Calculated properties

When Bi₂Y₅O₆F₉ [Aem2, No. 39] is calculated with DFT-HSE06, the phonon mean free path at 50% cumulative lattice thermal conductivity at 300 K (BTE, HSE06) is 1.2 nm, the Tr(κL)/3 of the isotope-pure crystal at 300 K from the phonon Boltzmann equation with HSE06 is 1.30 W/mK and the four-phonon scattering fraction for heat-carrying phonons at 300 K (BTE, HSE06) is 14.0 %. We ran DFT-r2SCAN on the (010) surface of Mo₅SnO₈ [P2₁/c, No. 14] and found that its surface energy γ is 1.00 J/m2. When Th₄CHS [Imma, No. 74] is calculated with DFT (LDA), the reflectance at a wavelength of 58.4 nm from time-dependent density functional theory is 4.9 %, the reflectance at a wavelength of 30.4 nm from time-dependent density functional theory is 1.28 %, the TDDFT absorption depth at 58.4 nm is 11.4 nm and the TDDFT absorption depth at 30.4 nm is 22.8 nm. We ran DFT-r2SCAN on the (111) surface of BeSiO3 [Cc] and found that its surface energy γ is 1.05 J/m2. When the (110) surface of InK₅Se₄ [Pbca, No. 61] is calculated with r2SCAN+rVV10, the surface energy γ is 0.31 J/m2. When BaRbSb [Pnma, No. 62] (temperature: 300) is calculated with Boltzmann equation in PET-MAD, on a structure that the potential relaxed and DFT didn't, the orientationally averaged κph at T = 300 K from the BTE with MLIP force constants is 0.91 W/mK, the MLIP-BTE lattice thermal conductivity κL in the best-conducting direction at 300 K is 1.03 W/mK, the lattice thermal conductivity along the least conductive direction at 300 K (BTE, machine-learned potential) is 0.68 W/mK, the highest-to-lowest directional ratio of lattice thermal conductivity κl at 300 K obtained by solving the BTE with a machine learning potential (MLP) is 1.52, the isotopically pure mean κL at 300 K (MLIP, BTE) is 0.91 W/mK and the phonon ⟨Γ/ω⟩ at 300 K (MLIP, BTE) is 2.30 %. We ran DFT-r2SCAN on the (011̄2) surface of Tb₄Ba₃O₉ [R32, No. 155] and found that its surface energy γ is 0.91 J/m2. When Se₂S [C2, No. 5] (temperature: 300) is calculated with r2SCAN+rVV10, the phonon thermal conductivity along the c axis at 300 K from r2SCAN Boltzmann transport calculations is 3.80 W/mK. When Al₄La₂Sr₆O₁₅ [Cc, No. 9] (temperature: 300) is calculated with Boltzmann equation in PET-MAD, on a structure that the potential relaxed and DFT didn't, the orientationally averaged κph at T = 300 K from the BTE with MLIP force constants is 0.99 W/mK, the MLIP-BTE lattice thermal conductivity κL in the best-conducting direction at 300 K is 1.04 W/mK, the lattice thermal conductivity along the least conductive direction at 300 K (BTE, machine-learned potential) is 0.94 W/mK, the highest-to-lowest directional ratio of lattice thermal conductivity κl at 300 K obtained by solving the BTE with a machine learning potential (MLP) is 1.11, the isotopically pure mean κL at 300 K (MLIP, BTE) is 0.99 W/mK and the phonon ⟨Γ/ω⟩ at 300 K (MLIP, BTE) is 5.19 %. When cubic hafnium tungstate is calculated with DFT-HSE06, the theoretical smallest direct band-gap energy Eg,dir is 5.54 eV. We ran DFT-r2SCAN on Y₄Ba₄K₈Se₁₁SI₃Br [P2₁/m, No. 11] and found that its G is 19 GPa and its elastic modulus (E) is 47 GPa. When OF₇P [Pm, No. 6] is calculated with PBE0, the theoretical electronic band gap is 7.38 eV. We ran DFT-r2SCAN on Ga₃S₄ [P3̄m1, No. 164] and found that its ρ_calc is 3.76 g/cm3, its energy above the lowest-energy combination of other phases is 162 meV atom⁻¹, its cohesive energy per atom is 3.55 eV per atom and its DOS at EF is 0.47 per eV per atom. We ran r2SCAN+rVV10 on the (0001) surface of ZrSe2 [R-3m] and found that its valence band maximum below the vacuum level is 5.96 eV. In experiments on ZrSe2 (P-3m1), the ionisation energy is 6.12 eV (single crystal, (001) face, photoemission). When Be₃Ru [Pnma, No. 62] is calculated with DFT-r2SCAN, the formation enthalpy is -0.34 eV per atom. When Ra4Ba2Hf5TiO18 [C2/m] is calculated with r2SCANh, the net magnetic moment μ is 0.00 μB per atom.